Computed values

PET-OMAD-S (machine-learned potential) gives TiGeSi2O8 (P3m1) (at 20 GPa) a volume of 17.2 Å³ per atom.
GGA-PBEsol predicts that NiFe (R-3m) has a volume of 10.3 Å³ per atom. As measured, NiFe (P4/mmm) has a volume of 11.49 Å³/atom (diffraction).
GW (G0W0 from PBE) gives boron arsenate (BAsO4) (I-4) (in the BPO4 lattice) a calculated band gap of 7.17 eV.
rVV10 gives Fe2OSe (P4/mmm) (remark: not the ground state) a lowest optical phonon at the zone centre (negative if imaginary) of 54.57 cm⁻¹.